formula & space group & system & method & remark & result & experiment \\
\hline
MnHgC4N4Se4 & P1 & P substituting for Se, 1 in 8 & LC-ωPBE & - & maximum local spin moment 4.207 Bohr magnetons & - \\
CaCuO2 & P4/mmm, No. 123 & Fe incorporated on the Ca sublattice, 1 of 8 replaced & HSE03 & - & maximum local spin moment 4.143 Bohr magnetons & - \\
ZnV2O4 & R3m, No. 160 & - & GAM & - & maximum local spin moment 1.989 Bohr magnetons & ZnV2O4 (phase not stated): ordered moment 0.8 μB (for V, 4.2 K) \\
RuPb3O6 & Cmc2_1, No. 36 & - & rVV10 & - & maximum local spin moment 0.843 Bohr magnetons & - \\
Ca2CoCuO4 & Cmmm, No. 65 & - & DFT (r2SCAN) & doubtful & maximum local spin moment 2.415 Bohr magnetons; mean density of states in a window of roughly ±0.4 eV centred on E_F 0.429 states/eV per atom; spin polarization near the Fermi level -37.39 % & - \\
NbMoF6 & P4/mmm, No. 123 & - & DFT (PBEsol) & - & maximum local spin moment 2.210 Bohr magnetons & - \\
CoTiRhSe4 & Cm, No. 8 & - & DFT (r2SCAN) & - & maximum local spin moment 1.752 Bohr magnetons & - \\
DySI & Pmmn, No. 59 & - & DFT (LDA) & not the ground state & maximum local spin moment 4.793 Bohr magnetons & - \\
pyroxene SrCoGe2O6(001) slab & - & film thickness 10.5 Å & DFT (r2SCAN) & doubtful: the result may have an error that comes from the set-up or the analysis & maximum local spin moment 2.634 Bohr magnetons & - \\
OsHBrCl5 & Cm, No. 8 & - & DFT (LDA) & - & maximum local spin moment 0.000 Bohr magnetons & - \\
Fe2Bi3SbF16 & Cm, No. 8 & - & hybrid DFT (HSE06) & - & maximum local spin moment 3.612 Bohr magnetons; enthalpy of mixing ΔH_mix from the C2/m end members FeBi2F8 and FeSb2F8 8.320 meV per atom & - \\
Ba5V5O14 & P-3m1, No. 164 & - & DFT (r2SCAN) & - & maximum local spin moment 1.770 Bohr magnetons & - \\
MgCoF4 & Cmmm & O substituting for F (next to 1 Co and 2 Mg), under +1% of biaxial strain in the (001) plane ({001} on the underlying tetragonal axes), 12.5% O & hybrid DFT (HSE06) & doubtful: the result may have an error that comes from the set-up or the analysis & maximum local spin moment 2.871 Bohr magnetons & - \\
M-GdTaO4(110) slab & - & film thickness 4.8 Å & HSEsol & - & maximum local spin moment 6.888 Bohr magnetons & - \\
Mn2O3 & Ia-3 & - & r²SCAN+rVV10 & - & maximum local spin moment 3.562 Bohr magnetons & Mn2O3 (Pbca): ordered moment 3.1 μB (for Mn, 2 K, neutron powder diffraction) \\
CuHgF5 & P-1 & - & DFT (r2SCAN) & - & maximum local spin moment 1.056 Bohr magnetons & - \\
KHoS2(11-20) slab & R-3m, No. 166 & film thickness 4.0 Å & DFT (r2SCAN) & not the ground state & maximum local spin moment 3.955 Bohr magnetons & - \\
Mn3ReO6 & P21/c & (010) surface, 5.2 Å film & DFT (PBEsol) & not the ground state; doubtful: the result may have an error that comes from the set-up or the analysis & maximum local spin moment 3.922 Bohr magnetons & - \\
Y15PbN16 & Im-3m, No. 229 & - & DFT (LDA) & doubtful & maximum local spin moment 0.048 Bohr magnetons & - \\
La2NiPtO6 & P21/c & - & TASK & - & maximum local spin moment 1.623 Bohr magnetons & - \\
EuFCl(100) slab & P4/nmm, No. 129 & film thickness 4.0 Å & DFT (r2SCAN) & - & maximum local spin moment 6.823 Bohr magnetons & - \\
kotoite-type Co3B2O6 & - & - & DFT (r2SCAN) & not the ground state & maximum local spin moment 2.665 Bohr magnetons & - \\
Cs2K2OsO4 & C2/m, No. 12 & - & DFT (r2SCAN) & - & maximum local spin moment 0.958 Bohr magnetons & - \\
PbMn2Br6 & - & freestanding sheet & DFT (PBEsol) & - & maximum local spin moment 4.486 Bohr magnetons & - \\
NiTl2OsO6 & Fm-3m & - & PBEsol+U & not the ground state & maximum local spin moment 1.749 Bohr magnetons & - \\
NaNiSO4F & C2/c, No. 15 & - & DFT (PBEsol) & not the ground state & maximum local spin moment 1.634 Bohr magnetons & - \\
K2RuO2F4 & C2/m, No. 12 & Cl incorporated on the O sublattice, 1 of 8 replaced & r²SCAN+rVV10 & doubtful: differences from other cells or methods may come from unequal k-meshes, smearings or other settings & maximum local spin moment 1.455 Bohr magnetons & - \\
Mg3CdZn3O7 & Cm, No. 8 & neutral Mg-site vacancy (site 1 of 3), 28-site supercell & DFT (PBEsol) & - & maximum local spin moment 0.412 Bohr magnetons & - \\
Nb3VTe8 & - & freestanding sheet & hybrid DFT (HSE06) & not the ground state & maximum local spin moment 2.372 Bohr magnetons & - \\
NaMnSi2O6 pyroxene & - & - & hybrid DFT (HSE06) & - & maximum local spin moment 3.756 Bohr magnetons & - \\
Co2V2O7 & C2/m & (010) surface, 12.7 Å film & r²SCAN+rVV10 & - & maximum local spin moment 2.595 Bohr magnetons & - \\
Na2SrCoO4 & I-4 & (100) surface, 11.4 Å film & DFT (r2SCAN) & - & maximum local spin moment 2.078 Bohr magnetons & - \\